- Cu2Zn3Ca (P6/mmm, hexagonal): vdW-DF-cx (remark: doubtful) energy of mixing from CaZn5 and CaCu5 in the P6/mmm structure -38.27 meV/atom
- SnZrN2Cl2 (C2/m, monoclinic): PBE mean electron effective mass 0.67 m_e
- delafossite CoPdO2 (R-3m, rhombohedral), (11-20)-oriented surface, 4.3 Å slab: PBE work function 4.75 eV; vs experiment: CoPdO2 (R-3m): work function = 7.8 eV (single crystal, (0001) face, scanning tunnelling microscopy)
- Sn4As3 (R-3m), (10-11) surface, 7.0 Å film: PET-OMat-S (machine-learned potential) surface energy 0.42 J/m2
- MoW2 (Fmmm, orthorhombic), (010)-oriented surface, 11.1 Å slab: PBE (remark: doubtful: it includes the strain energy of another functional's geometry) surface energy 3.09 J/m2
- ordered ZnSi0.5Ge0.5N2 (Pc, monoclinic): PBE hole mass (harmonic mean over directions) 0.658 m_e
- Hf3Ge2 (P4/mbm, tetragonal): r2SCAN density of states within about 0.4 eV of the Fermi level 0.572 states/eV per atom
- Sn2S3Se (P3m1): HSE06@PBE calculated widest gap near the Fermi level 1.245 eV, calculated gap between filled and empty levels 1.245 eV